DFT results

Compound; Symmetry; System; Method; Remark; Result; expt.
MgPb4S5; C2/m; Al_{Pb} (site 1 of 2), 1 in 12; DFT-r2SCAN; -; ΔE_sub 0.13 eV; -
Mn2TiSe4; Cm; -; HISS; doubtful; computed band-gap energy 0.28 eV; -
Zr3In; -; slab model of the (0001) surface, about 10 Å thick, with Pb for the outermost In; DFT-HSE06; -; average DOS within approximately ±0.2 eV of the Fermi level 0.998 states/eV per atom; -
Sc8RuCu2; C2/m; -; r2SCAN+SOC; -; average DOS within approximately ±0.4 eV of the Fermi level 0.721 states/eV per atom; -
Y2RuCo; P4/mmm; Ni_{Co}, 1 in 8; DFT-r2SCAN; -; electron spin polarization in an energy window around E_F -26.38 %; -
TiNi7; P-6m2; V_{Ni}[0] (site 1 of 3), 24-atom cell; DFT-PBEsol; -; "average DOS within approximately ±0.4 eV of the Fermi level 1.316 states/eV per atom; electron spin polarization in an energy window around E_F -26.96 %; total magnetization of the cell 4.674 μB; maximum local spin moment 0.420 μB"; -
LaCo2; P6/mmm; Lu substituting for La, 1 in 8; DFT-PBEsol; -; ΔE_sub -0.31 eV; -
W4C3; R-3m; C_{i}[0], 28-atom cell; DFT-PBEsol; -; average DOS within approximately ±0.4 eV of the Fermi level 0.475 states/eV per atom; -
Bi2Sb2S3Te3; -; V_{S}[0] (next to 1 Bi and 2 Sb) in a sheet, 20-atom cell, from the pure elements; DFT (LDA); doubtful: it includes the strain energy of another functional's geometry; formation enthalpy 1.27 eV; -
CuCoGaO4; Imma; Pb_{Co}, 1 in 4; WC; not the ground state; "average DOS within approximately ±0.4 eV of the Fermi level 0.597 states/eV per atom; electron spin polarization in an energy window around E_F -8.26 %; total magnetization of the cell 8.512 μB; maximum local spin moment 2.617 μB"; -
In3Ga2As4Sb; R3m; (11-20) surface plane, 4.2 Å film; DFT-HSE06; -; computed lowest direct bandgap 2.221 eV; -
Ba4Ag4ZnCoO4Se4; Cmmm; -; DFT-PBEsol; doubtful: the cell and its end members may not have kept one structure; mixing enthalpy with respect to I4/mmm Ba2Ag2CoO2Se2 and I4/mmm Ba2Ag2ZnO2Se2 12.11 meV per atom; -
Ni3Sn2; R-3m; (10-11) surface plane, 8.8 Å film; DFT-HSE06; -; computed band-gap energy 0.00 eV; -
ordered Cd0.25Zn0.75O; Pmn2_1; Ag_{Cd}, 1 in 4; HSEsol; doubtful; computed width of the largest electronic gap close to E_F 1.063 eV; Cd0.25Zn0.75O (alloy, P63mc): band gap = 2.46 eV (film, near-band-edge luminescence)
RbCrSe2; P-3m1; (11-20) surface plane, 7.6 Å film; DFT-r2SCAN; -; electron affinity (EA) 3.04 eV; -
HfTaNb6; Amm2; Mn_{Ta}, 25% Mn; DFT-HSE06; -; average DOS within approximately ±0.4 eV of the Fermi level 0.983 states/eV per atom; -